DFT results

Q: What does r2SCAN give for trigonal Ba₃As₂ (#164)?
A: The lowest q = 0 optical phonon frequency ν_opt (minus sign if imaginary) is 67.03 cm^-1.

Task: estimate the PBEsol result for tetragonal Cd₂MgS₂Se (#119).
Answer: calculated direct band gap 1.315 eV

Q: What does HSE06 give for tetragonal AgKSe (#129) (+5.4% shear strain between [001] and [110])?
A: The calculated band gap is 1.36 eV.

In the lab, SiO2 (P43212) shows a linear thermal expansion coefficient of 52.7 10⁻⁶/K (low cristobalite, along c, 301 to 491 K).
Task: estimate the PBEsol result for low cristobalite (SiO₂) (remark: doubtful).
Answer: linear thermal expansivity along c at 300 K 40.74 ppm/°C

Task: estimate the N12 result for tetragonal AgAlTi₂ (#123).
Answer: lowest q = 0 optical phonon frequency ν_opt (minus sign if imaginary) 158.8 cm^-1

Experimentally, unstrained AgGaS2 (I-42d) has a highest zone-centre phonon of 368 cm⁻¹ (a transverse E mode).
Q: What does r2SCAN give for chalcopyrite AgGaS2 (I-42d) (-1.5% uniaxial strain along [001]) (remark: without LO-TO splitting)?
A: The highest phonon wavenumber at q = 0 (without LO–TO splitting) is 362 cm^-1.

Task: estimate the PET-OMat-S (machine-learned potential) result for CdHg2Se2Te (Imm2) (on the lattice of MgHg2Se2Te).
Answer: lowest q = 0 optical phonon frequency ν_opt (minus sign if imaginary) 20.24 cm^-1

Task: estimate the r2SCAN result for tetragonal ordered Ga₀.₂Al₀.₈P (#82) (remark: without LO-TO splitting).
Answer: highest phonon wavenumber at q = 0 (without LO–TO splitting) 441 cm^-1

Q: What does r2SCAN give for Ba4CaSe5 (R-3m) (+3.38% shear strain between [0001] and [1-100])?
A: The lowest q = 0 optical phonon frequency ν_opt (minus sign if imaginary) is 39.42 cm^-1.

Task: estimate the SCAN result for rhombohedral GaAg₂Ba (#166).
Answer: atomic volume 26.1 Å³/atom

Task: estimate the r2SCAN result for wolframite-type VInO₄ (#13).
Answer: static k value 29.8

Task: estimate the HSE06 result for Nb4V2C3 (P31m).
Answer: calculated band gap 0.00 eV

Q: What does PBEsol+SOC give for TiSn (P6/mmm)?
A: The calculated band gap is 0.00 eV.

Task: estimate the HSE06 result for monoclinic BiBa₆Sb₂Br₃ (#12) (remark: doubtful: it includes the strain energy of another functional's geometry).
Answer: enthalpy of mixing ΔH_mix from the R3̄m end members Ba₂SbBr and Ba₂BiBr 0.210 meV atom⁻¹

Task: estimate the GFN1-xTB (tight binding) result for hexagonal TiSe (#187).
Answer: electronic DOS in a window of about ±0.2 eV centered on the Fermi energy 3.614 states/eV per atom and ⟨vF⟩ 0.493 10⁵ m/s

Task: estimate the LDA result for monoclinic CoFe₂ (#12).
Answer: calculated band gap 0.00 eV

Task: estimate the SG4 result for tetragonal Sn₄PtIr (#123) (+0.8% biaxial strain in the (001) plane).
Answer: lowest q = 0 optical phonon frequency ν_opt (minus sign if imaginary) 86.77 cm^-1

In the lab, Al0.25Ga0.75N (alloy) shows an optical gap of 4.2 eV (film, nanostructure, 10 K, approximate absorption edge, waveguide layer in GaN quantum dot heterostructure, photoluminescence excitation).
Q: What does HSE12 give for AlGa3N4 (I-42m)?
A: The calculated band gap is 4.04 eV.

Q: What does PET-OMat-S (machine-learned potential) give for tetragonal Ni₆SiAs (#123)?
A: The formation energy from the elements is -0.30 eV per atom.

Task: estimate the PBEsol result for tetragonal GaBaN (#129).
Answer: electronic DOS in a window of about ±0.2 eV centered on the Fermi energy 0.297 states/eV per atom, direction-averaged Drude plasma frequency 2.258 eV, ab-plane unscreened plasma frequency 2.618 eV, Drude ħω_p (c-axis component) 1.256 eV, bulk resistivity × MFP, directional mean 41.31 10⁻¹⁶ Ω m² and in-plane ρλ product 38.37 10⁻¹⁶ Ω m²

Experimentally, AlSb (F-43m) has a smallest direct gap of 2.3 eV (300 K).
Q: What does LDA give for zincblende AlSb?
A: The calculated direct band gap is 1.250 eV.

Q: What does MACE-MPA-0 (machine-learned potential) give for tetragonal AuNiCo₄ (#123)?
A: The bulk modulus B is 182 GPa.

Task: estimate the vdW-DF-cx result for hexagonal WNbSe₂Te₂ (#187).
Answer: calculated band gap 0.00 eV

Q: What does AFQMC give for Li2BaCaAs2 (P-3m1)?
A: The cohesive energy of the solid is 3.292 eV per atom.